Simulation summary

formula	symmetry	system	expt.	method	computed electronic band gap [eV]
NaBa3N	P63/mmc	-3% biaxial strain in the (10-10) plane, other dimensions held	unstrained NaBa3N (P63/mmc): band gap 0 eV (metallic, no gap)	PBEsol	0.00
rhombohedral ReK2Cl3Br3	R3m	-	-	PBEsol	0.85
rhombohedral NiCoSi2As2	R3m	-	-	PBEsol	0.00
orthorhombic Ag2AuPd	Pmm2	(001) plane strained biaxially by -3%	-	PBEsol	0.00
zincblende aluminum nitride	-	(111) plane strained biaxially by +2%	unstrained AlN (zinc blende, F-43m): band gap 5.34 eV (indirect)	PBE0	5.11
zincblende mercury telluride	-	-	band gap 0 eV (a semimetal, at an unstated temperature)	r²SCAN+SOC	0.00
trigonal HfGeSi2O8	P3m1	at p = 1.5 GPa	-	BLYP	4.23
orthorhombic Mn2Hg2N	Cmmm	-	-	TPSS	0.00
orthorhombic TaPb2ScO6	Pmm2	-	-	HSEsol	3.63
ordered WS1.5Se0.5	-	2D slab	-	r2SCAN	1.99
orthorhombic NbW2MoC4	Pmm2	at p = 5 GPa	-	revPBE	0.00
trigonal ordered Si0.5Ge0.5	P3m1	-	Si0.5Ge0.5 (alloy, amorphous): optical gap 1.43 eV (film, hydrogenated a-Si,Ge:H, about 50 at.% Ge, magnetron sputtered, Tauc plot)	r2SCAN	0.48
rhombohedral AlInO3	R32	uniaxial [0001] strain of +0.75%	-	PBEsol	2.46
CaTiO2S	P4/mmm	-	-	GW (G₀W₀@PBEsol)	1.98
trigonal SnHfSSe3	P3m1	at p = 4.5 GPa	-	r²SCAN+rVV10	0.39
NiPSe3	R3	-	NiPSe3 (C2/m): optical gap 1.2 eV	r²SCAN+rVV10	1.23
orthorhombic VLiCs2S4	Fddd	+2.4% strain along [010], no Poisson relaxation	-	GLLB-SC	2.78
trigonal GeGa4Te7	P-3m1	-	-	MS2	0.00
orthorhombic Ti2TaZrSi4	Pmmm	at p = 2 GPa	-	PBE	0.00
RbOH	P21/m	+1.5% biaxial strain in the (010) plane	-	HSE06	4.89
monoclinic Sn3MoS8	Pm	-	-	LDA	0.00
orthorhombic calcium orthostannate	Pbam	-	band gap 5.05 eV	HSE06@PBE	4.24
CuAu-I-type GaSb0.5As0.5	-	(001) plane strained biaxially by +1%	unstrained GaSb0.5As0.5 (alloy, F-43m): band gap 0.81 eV	RPBE+SOC	0.00
tetragonal barium hydride iodide	P4/nmm	[100]–[001] shear strain: +2.25%	-	r2SCAN	3.04